{"compound": "diaboleite (H4Pb2CuO4Cl2)", "method": "GGA-PBEsol", "volume [Å³ per atom]": 14.3, "observed": "volume = 14.63 Å³/atom (diffraction)"}
{"compound": "Ti2GeSiO8", "space_group": "No. 5", "system": "neutral vacant O site (site 2 of 4), 24-atom supercell, elemental reference states", "method": "rSCAN", "remark": "doubtful: it includes the strain energy of another functional's geometry", "formation energy [eV]": 5.78}
{"compound": "NiCo2Si6", "space_group": "No. 164", "system": "In substitutional on Si (next to 1 Co and 3 Ni), 4.17% In-doped", "method": "DFT-LDA", "density of states within about 0.4 eV of the Fermi level [states/eV per atom]": 0.263}
{"compound": "LiAg2", "space_group": "P-3m1", "method": "GGA-PBEsol", "density of states within about 0.2 eV of the Fermi level [states/eV per atom]": 0.288, "mean Fermi velocity [10⁵ m/s]": 10.91}